Q: What does r2SCAN meta-GGA give for Na2CaO2 (space group P-3m1)?
A: The atomic volume is 13.6 Å3/atom.

Q: What does r2SCAN meta-GGA give for YZnAl (space group P6_3/mmc)?
A: The atomic volume is 20.7 Å3/atom.

Q: What does r2SCAN meta-GGA give for CuAlTeS (space group I2_12_12_1)?
A: The atomic volume is 22.6 Å3/atom.

Q: What does r²SCAN+rVV10 give for ScSbTe3 (space group R3m)?
A: The atomic volume is 31.2 Å3/atom.

Task: estimate the r2SCAN meta-GGA result for NaNpO4 (space group Cmmm).
Answer: atomic volume 14.2 Å3/atom

Q: What does r2SCAN meta-GGA give for gamma-Sr2GeSe4?
A: The atomic volume is 29.4 Å3/atom.
In experiments on Sr2GeSe4 (Ama2), the volume is 28.70 Å³/atom (diffraction).

Q: What does r2SCAN meta-GGA give for SrAuP (space group P6_3/mmc)?
A: The atomic volume is 23.2 Å3/atom.

Q: What does r2SCAN meta-GGA give for Th3Bi2N2 (space group I4/mmm)?
A: The atomic volume is 25.6 Å3/atom.

Task: estimate the r2SCAN meta-GGA result for HfVSi (space group I4/mmm).
Answer: atomic volume 15.9 Å3/atom

Task: estimate the r2SCAN meta-GGA result for BaZn (space group Pm-3m).
Answer: atomic volume 34.0 Å3/atom

Task: estimate the r²SCAN+rVV10 result for InAl2As3 (space group Cc).
Answer: atomic volume 24.3 Å3/atom

Task: estimate the r²SCANh result for Rb2PtTe2 (space group Immm).
Answer: atomic volume 35.2 Å3/atom

Task: estimate the r2SCAN meta-GGA result for Li4Ge3 (space group Immm).
Answer: atomic volume 15.4 Å3/atom

Q: What does r2SCAN meta-GGA give for Ba3GaO5 (space group I4/mcm)?
A: The atomic volume is 17.2 Å3/atom.

Q: What does r²SCAN+rVV10 give for Cu2ZnSiTeS3 (space group Cm)?
A: The atomic volume is 19.6 Å3/atom.

Task: estimate the r2SCAN meta-GGA result for YAgTe2 (space group P-42_1m).
Answer: atomic volume 29.9 Å3/atom